With LC-ωPBE, we obtain for SnSi2Ge3 (Cm) (-2% biaxial strain in the (001) plane) a calculated E$_{g}$^dir of 6.102 eV.
Calculations on monoclinic Cd$_{2}$HgSTe$_{2}$ (Cm) with r2SCAN0+SOC yield a calculated E$_{g}$^dir of 1.542 eV.
With DFT (PBEsol), we obtain for rhombohedral AgI$_{3}$ (R$\bar{3}$m) (remark: doubtful: the gap is so narrow that the bands may be crossed or inverted) a calculated E$_{g}$^dir of 0.128 eV.
Calculations on rhombohedral ordered In$_{0.75}$Ga$_{0.25}$N (R$\bar{3}$m) with revTPSS yield a calculated E$_{g}$^dir of 0.270 eV.
With B3PW91, we obtain for tetragonal BaBiO$_{2}$Cl (I4mm) a calculated E$_{g}$^dir of 3.951 eV. As measured, BaBiO2Cl (Cmcm) has a band gap of 3.71 eV (powder, UV-vis diffuse reflectance).
Calculations on rhombohedral Be$_{2}$Zn$_{5}$S$_{4}$Se$_{3}$ (R3m) with r2SCAN meta-GGA yield a calculated E$_{g}$^dir of 2.307 eV.
Calculations on tetragonal RbAg2H2F (I4/mmm) (in the unit cell of RbK2H2F) with HSE06 hybrid DFT yield a calculated E$_{g}$^dir of 2.730 eV.
Calculations on Ga2AlP2Bi (I-4m2) with HSE06 hybrid DFT yield a calculated E$_{g}$^dir of 0.594 eV.
With HSE06 hybrid DFT, we obtain for monoclinic InGa$_{2}$Sb$_{3}$ (C2/m) a calculated E$_{g}$^dir of 0.424 eV.
Calculations on wolframite-type zinc tungstate (-2.4% [001] uniaxial strain) with DFT-LDA yield a calculated E$_{g}$^dir of 2.860 eV.
Calculations on cubic Li$_{3}$NbS$_{4}$ (P$\bar{4}$3m) with DFT (PBEsol) yield a calculated E$_{g}$^dir of 3.064 eV.
Calculations on rhombohedral Ge$_{3}$Si$_{11}$ (R3m) (+1.6% [1$\bar{1}$00] uniaxial strain) with HSE06 hybrid DFT yield a calculated E$_{g}$^dir of 1.748 eV, a strain energy of 2.739 meV/atom and a uniaxial stress (+ tensile, − compressive) of 2.655 GPa.
Calculations on rhombohedral CdGaAsS (R3m) with HSE06 hybrid DFT yield a calculated E$_{g}$^dir of 1.419 eV.
Calculations on triclinic Ag$_{2}$Al$_{2}$Se$_{2}$TeS (P1) (under 4 GPa) with SCAN yield a calculated E$_{g}$^dir of 1.890 eV.
With HSE06 hybrid DFT, we obtain for tetragonal YScIn$_{2}$N$_{4}$ (P4mm) (+1% isotropic strain within the (001) plane) a calculated E$_{g}$^dir of 1.740 eV, a strain energy of 2.287 meV/atom and an average in-plane normal stress (+ tensile, − compressive) of 2.812 GPa.
With B3PW91, we obtain for NaSnAs (P63mc) a calculated E$_{g}$^dir of 1.394 eV. Measurements on it find a smallest direct gap of 0.76 eV (powder, diffuse reflectance).